cubic Ag (space group Fm-3m), (001)-plane biaxial strain: -3% by DFT (PBEsol) → electronic DOS in a window of about ±0.2 eV centered on the Fermi energy 0.260 states/eV per atom, ⟨v_F⟩ 14.22 10⁵ m/s, free-carrier plasma energy averaged over all directions 9.287 eV, in-plane Drude plasma frequency 9.278 eV, bare c-axis plasma frequency ω_p,c 9.307 eV, ρ_0λ averaged over transport directions 8.274 10⁻¹⁶ Ω m²; vs experiment: unstrained Ag (Fm-3m): plasma energy = 9.2 eV (Drude plasma energy), plasma energy = 9.1 eV (300 K, infrared Drude fit)
tetragonal ZrIrSi3 (space group I4mm), at the lattice parameters of LaIrSi3 by PW91 → electronic DOS in a window of about ±0.2 eV centered on the Fermi energy 0.458 states/eV per atom
cubic Sc4CuAu3 (space group Im-3m) by AM05 (remark: doubtful: the cell and its end members may not have kept one structure) → ΔE_mix vs. Pm-3m ScAu and Pm-3m ScCu 3.721 meV/atom
B4 ZnO, at 4 gigapascals by HSE06@PBE → calculated smallest direct gap 2.647 eV; vs experiment: ZnO (P63mc) at ambient pressure: band gap = 3.3 eV (298 K)
rhombohedral TlBiSe2 (space group R-3m) by DFT (PBEsol) → bulk elastic modulus 42 GPa; vs experiment: bulk modulus = 35.1 GPa (powder, equation of state under pressure)
half-Heusler HfNiSn (space group F-43m) by PET-OMAD-S (machine-learned potential) → lattice thermal conductivity (κ_xx + κ_yy + κ_zz)/3 at 300 K 14.68 W m-1 K-1, mean κ_lat of the monoisotopic crystal at T = 300 K 15.02 W m-1 K-1; vs experiment: thermal conductivity = 7 W/(m K) (MgAgAs type, 298 K, approximate value)
trigonal TiMoN (space group P3m1) by DFT (PBE) (remark: doubtful: it includes the strain energy of another functional's geometry) → ΔH_f -0.82 eV per atom
β-SiC, under uniaxial strain of +2% in the [110] direction, other dimensions fixed by GFN1-xTB (tight binding) (remark: doubtful: the result may have an error that comes from the set-up or the analysis) → m_e* 0.44 m_0; vs experiment: unstrained SiC (zincblende, F-43m): electron mass = 0.31 m_e
trigonal WNb2 (space group P-3m1) by BLYP → cell volume per atom 17.9 Å³/atom
rhombohedral NaNCO (space group R3m), (11-20)-plane biaxial strain: +2% by vdW-DF → cell volume per atom 15.2 Å³/atom; vs experiment: unstrained NaNCO (R3m): volume = 13.93 Å³/atom (diffraction)
CsCl-type RuAl, shear strain of +1.5% between the [110] and [001] directions by DFT (PBEsol) → lowest optical phonon frequency at Γ (imaginary shown as negative) 311.4 cm^-1, EPC constant λ 0.370, electron mean free path at 300 K 8.760 nm
D022 TiAl3, at 1.5 gigapascals by DFT-LDA → calculated band-gap energy 0.00 eV; vs experiment: TiAl3 (phase not stated) at ambient pressure: band gap = 0 eV (metallic, no gap)
cubic perovskite CsHgF3, at 2.5 gigapascals by WC → hole effective mass m_h* harmonically averaged over directions 0.827 m_0
cubic HfPtSi (space group F-43m), (001)-plane biaxial strain: +2.4% by GW (G0W0 from PBE) → calculated smallest direct gap 2.221 eV
cubic HfAu2Al (space group Fm-3m) by DFT-LDA → electronic DOS in a window of about ±0.2 eV centered on the Fermi energy 0.304 states/eV per atom
Mo2NbCN2 (space group P3m1) by DFT (PBEsol) → elastic constant C33 766.1 GPa, elastic constant C44 194.1 GPa, free-carrier plasma energy averaged over all directions 3.988 eV, in-plane Drude plasma frequency 4.316 eV, bare c-axis plasma frequency ω_p,c 3.235 eV, ρ_0λ averaged over transport directions 13.41 10⁻¹⁶ Ω m²
2H-SnS2 (space group P-3m1), at 3 gigapascals by PET-OMat-S+D3(BJ) (machine-learned potential) (remark: without LO-TO splitting) → maximum zone-center phonon frequency (no LO-TO splitting) 337 cm^-1; vs experiment: SnS2 (P-3m1) at ambient pressure: highest zone-centre phonon = 339 cm⁻¹ (single crystal, room-temperature far-infrared reflectivity)
monoclinic WNbMo2 (space group P2/m), at the lattice parameters of TaNbMo2 by DFT (PBEsol) → electronic DOS in a window of about ±0.2 eV centered on the Fermi energy 0.464 states/eV per atom, ⟨v_F⟩ 7.262 10⁵ m/s, free-carrier plasma energy averaged over all directions 7.108 eV, ρ_0λ averaged over transport directions 8.752 10⁻¹⁶ Ω m²
cuprite (Cu2O), at 5 gigapascals by DFT (PBEsol) → lowest optical phonon frequency at Γ (imaginary shown as negative) 59.44 cm^-1, refractive index difference n_e − n_o 0.000
tetragonal ZrH2 by DFT (PBEsol) → elastic constant C13 113.8 GPa, elastic constant C33 158.8 GPa, elastic constant C44 36.26 GPa, polycrystalline Poisson's ratio ν (Hill average) 0.386, polycrystalline P-wave velocity 5.702 km s⁻¹, polycrystalline shear wave velocity 2.457 km s⁻¹
beta-Li3N by GW (G0W0 from PBE) → calculated band-gap energy 2.10 eV; vs experiment: Li3N (P6/mmm): band gap = 2.2 eV (300 K)
Bi (space group Im-3m) by DFT (PBEsol) → bulk elastic modulus 59 GPa; vs experiment: Bi (R-3m): bulk modulus = 31.5 GPa (300 K)
B2 CaPd by r2SCAN meta-GGA → bulk elastic modulus 61 GPa
cubic Mg2Si (space group Fm-3m), uniaxial strain ε = -0.8% along [111] by mBJ → calculated band-gap energy 0.53 eV; vs experiment: unstrained Mg2Si (Fm-3m): band gap = 0.77 eV (extrapolated to 0 K)
rock salt HfN (space group Fm-3m) by r2SCAN meta-GGA → cell volume per atom 11.6 Å³/atom; vs experiment: volume = 11.53 Å³/atom (diffraction)
hexagonal ReB2, under uniaxial strain of +1% in the [0001] direction, other dimensions fixed by DFT (PBE) → electronic DOS in a window of about ±0.2 eV centered on the Fermi energy 0.226 states/eV per atom, elastic strain energy 2.855 meV/atom, σ (uniaxial, tension positive) 9.812 GPa
B1 CaS, uniaxial strain ε = -1.2% along [001] by WC → calculated smallest direct gap 2.970 eV; vs experiment: unstrained CaS (Fm-3m): smallest direct gap = 5.3 eV
tetragonal ordered Ga0.5Al0.5N (space group P-4m2) by DFT (PBEsol) → ρ_calc 4.743 g/cm3, mean NN distance 1.914 Å, unit-cell edge length a 3.141 Å, c-axis length 8.851 Å, average N-site bond length (4 nearest neighbors) 1.921 Å
orthorhombic Cd2HgS3 (space group Imm2) by PET-OMAD-S (machine-learned potential) (remark: without LO-TO splitting) → maximum zone-center phonon frequency (no LO-TO splitting) 288 cm^-1
zinc-blende BP (space group F-43m), +2% uniaxial strain along [111], other dimensions held by DFT-LDA → elastic strain energy 5.831 meV/atom, σ (uniaxial, tension positive) 8.211 GPa
K2Te (space group Fm-3m), +2% uniaxial strain along [001] by PW91 → calculated band-gap energy 2.15 eV
NaLi5Sb2 (space group P3m1) by GW (G0W0 from PBE) → calculated band-gap energy 1.21 eV